Simulation summary

Q: What does DFT (LDA) give for the Cr_{Mo} defect in WMoS₂Se₂ (P6̄m2, hexagonal) (1 of 4 replaced) (remark: doubtful)?
A: The theoretical widest gap near the Fermi level is 0.731 eV and the theoretical gap between filled and empty levels is 0.731 eV.
Experiment gives WMoS2Se2 (alloy, P63/mmc) an optical gap of 1.74 eV (nanostructure, UV-Vis absorbance).

Q: What does DFT (LDA) give for a neutral Cl vacancy in HfNCl (R-3m) (24-atom cell)?
A: The theoretical widest gap near the Fermi level is 2.087 eV and the theoretical gap between filled and empty levels is 0.000 eV.
As measured, undoped HfNCl (β, R-3m) has a band gap of 3.5 eV (indirect, approximate).